First-principles data

Compound & Space group & System & Functional & Remark & Result & experiment \\
\hline
W$_2$Ta$_3$B$_{12}$ & R-3m & compare: mixture & BEEF-vdW against the same mixture relaxed again & - & energy in BEEF-vdW above the mixture of its competing phases 37 meV per atom & - \\
SiS$_2$ (silicon(IV) sulfide) & I4$_1$/a & - & HSE06 & - & volume 30.2 Å³ per atom & SiS2 (I-42d): volume 21.34 Å³/atom (diffraction) \\
YBC & Cmcm & - & r²SCAN & - & volume 13.0 Å³ per atom & - \\
SrAg6Al4Ge2O12 & Cm & - & r2SCAN, from the optical spectrum & - & plasma energy of the free electrons 3.63 eV & - \\
NbTiLa$_2$O$_3$N$_3$ & Pm & - & HSE06 & - & volume 12.7 Å³ per atom & - \\
Pd$_3$Ti & I4/mmm & - & GGA-PBEsol & - & density 10.48 g/cm³; energy above competing phases 50 meV/atom; states at Fermi level 0.52 per eV per atom & - \\
TiPd3Pt4 & I4/mmm & - & r²SCAN & - & density 15.85 g/cm³; energy above competing phases 5 meV/atom; cohesive energy 5.45 eV/atom; states at Fermi level 0.98 per eV per atom & - \\
GaCrB$_2$O$_6$ & R-3 & temperature: 300, grain: 20, mass of: Ga, mass: 27.0 & Boltzmann equation in r2SCAN, with Ga's mass set to 27 & without scattering by spins & lattice thermal conductivity along b at 300 K by the Boltzmann equation in r2SCAN, with one element's mass changed 34.32 W/(m K); lattice thermal conductivity along c at 300 K by the Boltzmann equation in r2SCAN, with one element's mass changed 30.04 W/(m K); mean lattice thermal conductivity in grains of 20 nm at 300 K by the Boltzmann equation in r2SCAN, with one element's mass changed 10.97 W/(m K) & - \\
PbNb$_2$O$_6$ (lead niobate) & Pbcn & - & r²SCAN & - & bulk modulus 106 GPa & - \\
V$_5$Ge$_3$ & I4/mcm & - & GGA-PBEsol & - & shear modulus 115 GPa; Young's modulus 287 GPa & - \\
NiW$_4$P$_5$ & P6$_3$/mmc & - & r²SCAN & - & energy of formation -0.45 eV per atom & - \\
MoOF4 & I4 & - & G0W0 with spin-orbit coupling & - & theoretical band gap 7.25 eV & - \\
ThSrAsP & I4$_1$md & - & r2SCAN+rVV10 & - & energy of formation -1.58 eV per atom & - \\
Fe$_4$Mn$_5$Sb$_2$Se$_5$ & I4/mmm & - & r²SCAN & - & density 6.20 g/cm³; energy above competing phases 98 meV/atom; cohesive energy 3.77 eV/atom; states at Fermi level 0.18 per eV per atom & - \\
SiO$_2$S & R-3m & - & HSE06 & - & theoretical least direct gap 4.12 eV & - \\
Na$_2$HfF$_6$ (sodium hexafluorohafnate(IV)) & P-3m1 & - & r2SCAN0 & - & energy of formation -3.63 eV per atom & - \\
CaTi2SnO6 & R3 & - & r²SCAN & - & density 4.88 g/cm³; energy above competing phases 92 meV/atom; cohesive energy 6.09 eV/atom & - \\
BaPt2Be2 & I4/mmm & spin-orbit: if heavy & Eliashberg theory (on r2SCAN's linear response, with PBEsol's spin-orbit correction) & - & superconducting temperature by isotropic Eliashberg theory 0.0 K; superconducting temperature by anisotropic Eliashberg theory in r2SCAN, with any correction for spin-orbit coupling 0.0 K; electron-phonon coupling λ 0.21; logarithmic mean energy of the phonons that couple in r2SCAN, with any correction for spin-orbit coupling 16.5 meV; Sommerfeld coefficient γ in r2SCAN, with any correction for spin-orbit coupling 3.71 mJ/(mol K²); product of λ and the phonons' mean square energy in r2SCAN, with any correction for spin-orbit coupling 199 meV² & - \\
YGaAs2 & Pna21 & - & r²SCAN & - & volume 23.7 Å³ per atom & - \\
HfTiOs2 & Fm-3m & spin-orbit: if heavy & the Boltzmann equation for a metal (r2SCAN, scaled by Ziman's formula, with PBEsol's spin-orbit correction) & - & phonon-limited resistivity at 77 K by Ziman's formula 0.94 μΩ cm & - \\
SiO$_2$ (silicon(IV) oxide) & C2 & (20-1) surface plane & r²SCAN & - & surface energy 2.17 J/m² & SiO2 (amorphous): mean surface energy 0.259 J/m² (296 K, surface enthalpy, dried precipitated silica gel, heat of solution calorimetry) \\
PdHgTe & Pnma & - & r²SCAN & - & bulk modulus 26 GPa & - \\
HgLi$_2$GeSe$_4$ & P-42m & - & r²SCAN & - & energy of formation -0.74 eV per atom & - \\
AlMn$_6$Si & P4/mmm & - & r²SCAN & - & shear modulus 87 GPa; Young's modulus 213 GPa & - \\